Computed values

| compound | symmetry | case | theory | remark | result | lab value |
|---|---|---|---|---|---|---|
| AgThNTe(001) | P4/nmm | - | DFT (r2SCAN) | may be polar | surface energy γ 0.71 J/m^2 | - |
| TiRuO4 | I41md | - | DFT (r2SCAN) | - | V/N 10.5 Å³/atom | - |
| beryllium aluminum oxide Be6Al2O9 | P31m | - | hybrid DFT (HSE06) | - | volumetric mass density 3.30 g/cc | - |
| cobalt nickel palladium arsenide Co2Ni2PdAs | Cmcm | - | DFT-PBEsol | - | bulk modulus K 202 GPa | - |
| barium strontium beryllium oxide Ba2Sr2BeO5 | C2/m | - | DFT (r2SCAN) | - | heat of formation -2.87 eV atom⁻¹ | - |
| zirconium beryllium telluride Zr2Be2Te | P-6m2 | - | DFT (r2SCAN) | - | heat of formation -0.56 eV atom⁻¹ | - |
| ScSi2O6 | P-1 | - | DFT (r2SCAN) | - | volumetric mass density 3.19 g/cc; signed distance to the hull of all other phases (positive above) 131 meV per atom; atomization energy per atom 6.36 eV atom⁻¹ | - |
| KCuNiF6 | P2/m | - | r2SCAN+U | - | volumetric mass density 3.94 g/cc; signed distance to the hull of all other phases (positive above) 9 meV per atom; DOS at the Fermi level 0.16 per eV per atom | - |
| Mg2SnGeO6 | P-31c | no spin | r2SCAN+U+rVV10 | - | calculated smallest direct band-gap energy Eg,dir 4.23 eV | - |
| strontium sulfide Sr4S3 | P4/mmm | - | DFT (r2SCAN) | - | V/N 31.8 Å³/atom | - |
| Li2O | Fm-3m | - | DFT (r2SCAN) | - | V/N 8.0 Å³/atom | volume = 8.23 Å³/atom (diffraction) |
| tin sulfide SnS3 | Pnma | - | r2SCAN+rVV10 | - | V/N 24.5 Å³/atom | - |
| iron ruthenium oxide FeRuO4 | P2_1/c | - | hybrid DFT (HSE06) | - | calculated VBM–CBM gap 1.62 eV | - |
| ZrSe2S | P2_1/m | - | r2SCAN+rVV10 | - | shear modulus 26 GPa; elastic modulus (E) 63 GPa | - |
| Pd2O(SO4) | P-1 | - | r2SCAN+rVV10 | - | volumetric mass density 4.77 g/cc; signed distance to the hull of all other phases (positive above) 69 meV per atom; atomization energy per atom 4.18 eV atom⁻¹ | - |
| barium tin germanide Ba3Sn4Ge2 | Pnma | - | DFT (r2SCAN) | - | shear modulus 15 GPa; elastic modulus (E) 38 GPa | - |
| Ag4MnO3S | P1 | - | r2SCAN+rVV10 | - | volumetric mass density 7.13 g/cc; signed distance to the hull of all other phases (positive above) 64 meV per atom; atomization energy per atom 3.98 eV atom⁻¹ | - |
| strontium tungsten phosphide Sr3WP4 | Pbca | - | DFT (r2SCAN) | - | magnetization M 0.00 Bohr magnetons per atom | - |
| Ti2O3(SO4) | Ibam | - | r2SCAN+rVV10 | - | calculated VBM–CBM gap 2.18 eV | - |
| lanthanum gold germanide La2AuGe2 | I4_1/amd | - | DFT (r2SCAN) | - | magnetization M 0.01 Bohr magnetons per atom | - |
| ordered HgI0.5Cl0.5 | P-42_1m | - | r2SCAN+rVV10 | - | heat of formation -0.32 eV atom⁻¹ | - |
| scandium chromium iron carbide Sc2CrFeC4 | P-6m2 | - | DFT (r2SCAN) | - | maximum on-site magnetic moment 2.16 μB; magnetization 0.00 T; absolute DOS spin polarization at EF 0.00 %; energy of the lowest non-ferromagnetic order relative to the ferromagnetic state -43 meV per magnetic atom | - |
| WFe4B2P | I4/mcm | - | DFT (r2SCAN) | - | bulk modulus K 207 GPa | - |
| bismuth indium telluride Bi3InTe6 | C2/m | - | r2SCAN+rVV10 | - | heat of formation -0.29 eV atom⁻¹ | - |